First-principles data

DFT (LDA) run on Co2MnFe (P4/mmm, No. 123) (remark: doubtful: it includes the strain energy of another functional's geometry) finished: enthalpy of mixing ΔH_mix from the Pm-3m end members CoFe and CoMn = -11.44 meV/atom
DFT (LDA) run on PtGaGe (F-43m, No. 216) finished: atomic volume = 17.2 Å³/atom
DFT-PBEsol run on KNa2LaI6 (R3, No. 146), biaxially strained by +1% in the (0001) plane (remark: without LO-TO splitting) finished: highest optical phonon frequency at Γ = 149 1/cm
AM05 run on Sr3GeO (Imma, No. 74) finished: atomic volume = 25.4 Å³/atom; vs experiment: Sr3GeO (Pnma): volume = 25.73 Å³/atom (diffraction)